Simulation summary

With HSE06, we obtain for the (110) facet of monoclinic PbSbO2I in P21/m, monoclinic (11.0 Å slab) a calculated smallest direct gap of 3.296 eV. Measurements on bulk PbSbO2I (alloy, I4/mmm) find a band gap of 2.48 eV (UV/Vis diffuse reflectance).
With N12-SX, we obtain for a neutral Cu-on-S antisite in a sheet of Cu2CrS4 (28-atom cell) (remark: doubtful) a calculated widest gap near the Fermi level of 1.019 eV and a calculated gap between filled and empty levels of 1.019 eV.
With PBEsol, we obtain for cubic Ti4Ru8SnGe3 (titanium ruthenium tin germanide) in Pm-3m, cubic a calculated band gap of 0.00 eV.
Calculations on the neutral point defect V_Ni in tetragonal intermetallic MoPtNi2 in I4/mmm, tetragonal (pure-element reservoirs, 32-atom supercell) with PBEsol yield a defect formation energy of 1.87 eV.
Calculations on the (100) surface of Au3Sn4 in C2/m (11.3 Å film) with PBEsol yield a mean distance to the nearest neighbour of 2.767 Å, a distance between the film's outermost nuclei of 10.51 Å and a shortest distance between two atoms of 2.674 Å.
Calculations on SrBiO2Cl in P21/m with r²SCAN yield a calculated band gap of 4.04 eV. Measurements on SrBiO2Cl (Cmcm) find a band gap of 3.5 eV (powder).
Calculations on CSi3 in P-4m2 with r²SCAN-L yield a calculated band gap of 0.30 eV.
With r²SCAN, we obtain for monoclinic Ba2Cu2Cd2S5 (barium copper cadmium sulfide) in C2/m, monoclinic a hole mass (harmonic mean over directions) of 0.728 m_e.
With PBEsol, we obtain for orthorhombic Hf6TeS in I222, orthorhombic a volume of 19.9 Å³ per atom.
Calculations on the (0001) facet of rhombohedral Sn2Se3 (tin selenide) in R-3c, rhombohedral (9.7 Å slab) with PBEsol yield a density of states within about 0.2 eV of the Fermi level of 0.660 states/eV per atom.
Calculations on the (100) facet of tetragonal intermetallic LaPtGa3 in I4mm, tetragonal (8.7 Å slab) with PBEsol yield a density of states within about 0.2 eV of the Fermi level of 0.578 states/eV per atom.
With HSE12, we obtain for the (101) facet of tetragonal Al8Si (aluminum silicide) in I4/mmm, tetragonal (3.6 Å slab) a calculated band gap of 0.00 eV.
With r²SCAN, we obtain for the (110) facet of tetragonal intermetallic Hf2PdAu3 in P4mm, tetragonal (4.9 Å slab) a surface energy of 1.41 J/m².
With HSE06, we obtain for the neutral point defect B_i in orthorhombic Zr3IrN (zirconium iridium nitride) in Cmcm, orthorhombic (calculated in a cell of 30 atoms) a density of states within about 0.4 eV of the Fermi level of 0.401 states/eV per atom.
Calculations on the (10-11) facet of rhombohedral intermetallic MnPt2Al4 in R-3m, rhombohedral (10.8 Å slab) with MACE-MPA-0 (machine-learned potential) yield a surface energy of 1.58 J/m².
Calculations on the neutral point defect Pt_Fe in tetragonal intermetallic TaFePt2 in I4/mmm, tetragonal (pure-element reservoirs, 36-atom supercell) with OFR2 (remark: doubtful: it includes the strain energy of another functional's geometry) yield a defect formation energy of -0.55 eV.
With PBEsol, we obtain for Pb substituting for Al in Mn2CoAl in F-43m (1 in 8) (remark: doubtful) a net spin moment of the cell of 17 μB and a largest spin moment on one atom of 2.563 μB.
With PBEsol, we obtain for the point defect S_O in hexagonal FrYO2 (francium yttrium oxide) in P63/mmc, hexagonal (1 out of 16) a substitution energy of 2.07 eV.
Calculations on the (100) facet of tetragonal intermetallic YPt2Cu2 in I4/mmm, tetragonal (7.5 Å slab) with r²SCAN+SOC (remark: doubtful: it includes the strain energy of another functional's geometry) yield a surface energy of 1.57 J/m².
With HSE12s, we obtain for Fe5GaAl2 in I4/mmm a density of states within about 0.4 eV of the Fermi level of 0.174 states/eV per atom, a spin polarisation near the Fermi level of 22.53 % and a largest spin moment on one atom of 2.901 μB.
Calculations on the point defect Au_Ni (next to 8 Ni and 4 Pt) in tetragonal intermetallic PtPdNi2 in P4mm, tetragonal (1 out of 16) with r²SCAN yield a density of states within about 0.4 eV of the Fermi level of 1.004 states/eV per atom, a spin polarisation near the Fermi level of -57.59 %, a net spin moment of the cell of 16.87 μB and a largest spin moment on one atom of 0.943 μB.
With r²SCAN, we obtain for B2NP in Pmn21 a mean electron mass of 0.61 electron masses.
Calculations on the point defect Zn_In (12-fold site) in orthorhombic intermetallic CaPt2In7 in Fmmm, orthorhombic (1 out of 21) with r²SCAN yield a lattice constant a of 6.524 Å, a lattice constant b of 6.523 Å, a lattice constant c of 21.53 Å, a mean distance from the doped site to its 12 nearest neighbours of 3.210 Å and a change in volume per atom of -1.113 %.
With r²SCAN, we obtain for the (001) facet of tetragonal intermetallic Mg8Ga in I4/mmm, tetragonal (6.6 Å slab) a work function of 3.52 eV.
With AM05, we obtain for Ti substituting for Sc in Sc4Zr in C2/m (1 in 24) (remark: doubtful: it includes the strain energy of another functional's geometry) a substitution energy of 0.30 eV.
With HSE06, we obtain for the (001) facet of monoclinic Ta2Mo2C3 (tantalum molybdenum carbide) in C2/m, monoclinic (10.4 Å slab) a calculated band gap of 0.00 eV.
Calculations on the (10-10) surface of Fe3Al2Si in P63/mmc (12.4 Å film) with HISS (remark: doubtful: it includes the strain energy of another functional's geometry) yield a surface energy of 1.57 J/m².
Calculations on the (001) facet of tetragonal intermetallic TiPd2 in I4/mmm, tetragonal (8.6 Å slab) with EAM (force field) yield a surface energy of 1.62 J/m².
Calculations on the (100) facet of tetragonal AgZnPO4 in I-4, tetragonal (7.7 Å slab) with r²SCAN+rVV10 yield a surface energy of 0.77 J/m².
With LDA, we obtain for monoclinic Bi2Sb2S2TeSe3 in Cm, monoclinic (remark: doubtful: it includes the strain energy of another functional's geometry) an energy of formation of -0.26 eV per atom.
With r²SCAN, we obtain for an ultrathin sheet of trigonal Sn4TeS7 in P3m1, trigonal (number of layers: 1) (remark: doubtful) an ionization potential of 6.52 eV.
With PBEsol, we obtain for the point defect Na_Ca in rhombohedral Ca2Ir3O8 (calcium iridium oxide) in R-3m, rhombohedral (1 out of 4) a substitution energy of 3.36 eV.